First-principles data

We ran DFT (LDA) on KH3F4 in R-3c (remark: doubtful: it relaxed to a cell whose proportions differ from the given one's by over 8%) and found that its mean atomic volume is 10.1 Å³ per atom. Experimentally, it has a volume of 11.86 Å³/atom (diffraction). We ran DFT (LDA) on Fe in Fm-3m and found that its electronic DOS g(EF) is 1.565 states/eV per atom, its mean Fermi velocity ⟨vF⟩ is 3.976 10⁵ m/s, its Hill shear modulus is 203.3 GPa, its Young's modulus E in the Hill approximation is 509.8 GPa, its stiffness matrix element C11 is 510.8 GPa and its stiffness matrix element C12 is 261.9 GPa. Experimentally, Fe (alpha, bcc, Im-3m) has a shear modulus of 80.26 GPa. Experimentally, Fe (α, Im-3m) has a Young's modulus of 210 GPa (293 K). We ran EAM (force field) on Mg2Pb intermetallic in Fm-3m (-1.5% uniaxial strain along [001]) and found that its mean atomic volume is 30.6 Å³ per atom. Measurements on unstrained Mg2Pb (Fm-3m) find a volume of 26.62 Å³/atom (diffraction). When Sc2GaAlN4 in R3m is calculated with DFT-PBE (remark: without LO-TO splitting), the highest-frequency Γ mode without LO–TO splitting is 688 cm⁻¹. We ran DFT-r2SCAN on HfZrGeSiO8 in I-4 (+2.25% uniaxial strain along [100], other dimensions held) and found that its calculated Eg is 4.42 eV. When CsMgF3 (cesium magnesium fluoride) in Pm-3m (+1.5% uniaxial strain along [111]) is calculated with PBE+D3(BJ), the calculated minimum direct band gap is 6.776 eV. We ran DFT-r2SCAN on SnSi2O6 in C2 and found that its calculated minimum direct band gap is 4.188 eV. When cubic BaTiO3 is calculated with MACE-MPA-0 (machine-learned potential), the lowest zone-centre optic mode frequency (negative when imaginary) is -234.1 cm⁻¹. We ran revPBE on Fe2IrPd intermetallic in P4/mmm (-0.8% biaxial strain in the (001) plane) and found that its maximum atom-resolved spin moment is 2.906 μ_B. When Pd4Pt2Si3 (palladium platinum silicide) in Amm2 is calculated with LDA+SOC (remark: doubtful: it includes the strain energy of another functional's geometry), the ΔEf is -0.73 eV atom⁻¹. We ran HSEsol on CSiO4 in F-43m and found that its calculated Eg is 7.59 eV. We ran PBE+D3 on Ba3Al2Si2 in Immm (+1% biaxial strain in the (010) plane) and found that its N(E) within ~0.2 eV of EF is 0.432 states/eV per atom, its strain energy is 1.343 meV atom⁻¹ and its average in-plane normal stress (+ tensile, − compressive) is 0.804 GPa. We ran HSE06@PBE on K2S (potassium sulfide) in P63/mmc and found that its calculated Eg is 3.64 eV. We ran PW91 on WNbS2Se2 in P3m1 and found that its N(E) within ~0.2 eV of EF is 0.468 states/eV per atom. When ordered Ge0.125Si0.875 in Amm2 (-1% biaxial strain in the (100) plane) is calculated with PET-MAD-S 1.6 (machine-learned potential), the strain energy is 2.330 meV atom⁻¹ and the average in-plane normal stress (+ tensile, − compressive) is -1.858 GPa. When SnMo3Se2Te6 in Cm is calculated with r²SCAN+rVV10, the N(E) within ~0.4 eV of EF is 0.304 states/eV per atom. We ran DFT-r2SCAN on In3AlN4 in Cm and found that its lattice parameter along the a axis is 12.61 Å, its lattice parameter b is 3.424 Å, its c-axis lattice parameter is 5.955 Å, its theoretical density is 6.247 g/cc, its mean distance to the closest neighbouring atom is 2.021 Å and its β (conventional cell) is 117.8 deg. When ordered Hf0.25Zr0.75N in P4/mmm is calculated with SevenNet-l3i5 (machine-learned potential), the lowest zone-centre optic mode frequency (negative when imaginary) is 99.64 cm⁻¹. When YGaAlN3 (yttrium gallium aluminum nitride) in Cm (+1.5% uniaxial strain along [100]) is calculated with DFT-PBEsol, the calculated Eg is 2.37 eV. We ran DFT-PBE on ordered HgSe0.25Te0.375S0.375 in Pm and found that its theoretical density is 7.379 g/cc, its mean distance to the closest neighbouring atom is 2.684 Å, its lattice parameter along the a axis is 7.732 Å, its lattice parameter b is 4.470 Å, its c-axis lattice parameter is 14.83 Å and its β (conventional cell) is 100.2 deg. When C15 LaNi2 in Fd-3m is calculated with DFT-PBE, the mean atomic volume is 16.7 Å³ per atom. In the lab, it shows a volume of 16.56 Å³/atom (diffraction). We ran DFT-PBEsol on ordered W0.25Mo0.75Se1.5Te0.5 in P3m1 and found that its calculated minimum direct band gap is 1.036 eV. We ran DFT-PBEsol on ZnBi2SnO6 (zinc bismuth tin oxide) in R3 and found that its lattice parameter along the a axis is 5.712 Å, its c-axis lattice parameter is 14.21 Å, its theoretical density is 8.662 g/cc, its mean distance to the closest neighbouring atom is 2.093 Å, its distance from oxygen to the closest atom in its first coordination shell is 2.034 Å and its first-shell O bond distance (max.) is 2.477 Å. We ran DFT-PBE on a two-dimensional crystal of Sb2Te3 and found that its E_vac − E_CBM is 4.38 eV. We ran DFT-PBEsol on AgCu2Au intermetallic in P3m1 and found that its N(E) within ~0.2 eV of EF is 0.294 states/eV per atom and its mean Fermi velocity ⟨vF⟩ is 11.08 10⁵ m/s. We ran WC on SiO2 in P6222 (+1% uniaxial strain along [0001]) and found that its strain energy is 0.438 meV atom⁻¹ and its tension-positive uniaxial stress is 1.038 GPa. When InP3O9 in Cc (+1.6% biaxial strain in the (001) plane, other dimensions held) is calculated with PBE+D3(BJ) (remark: doubtful), the orientationally averaged effective hole mass (harmonic average) is 7.416 m_0. When V2HfMoO8 in Cmmm is calculated with DFT-HSE06, the maximum atom-resolved spin moment is 1.515 μ_B. We ran DFT-r2SCAN on ZrPdTe2S2 in P2/m and found that its theoretical density is 5.911 g/cc, its mean distance to the closest neighbouring atom is 2.605 Å, its lattice parameter along the a axis is 6.138 Å, its lattice parameter b is 3.732 Å, its c-axis lattice parameter is 6.342 Å and its β (conventional cell) is 91.64 deg. We ran DFT-r2SCAN on ordered GaP0.2As0.8 in R3m (+0.5% biaxial strain in the (0001) plane) and found that its strain along the (0001) plane normal is -0.230 %. When VPt3 intermetallic in Pm-3m is calculated with DFT-PBE (remark: doubtful), the mean Fermi velocity ⟨vF⟩ is 2.529 10⁵ m/s. When Ru2CoPd intermetallic in P4/mmm is calculated with PET-OMat-S (machine-learned potential), the ΔEf is 0.22 eV atom⁻¹.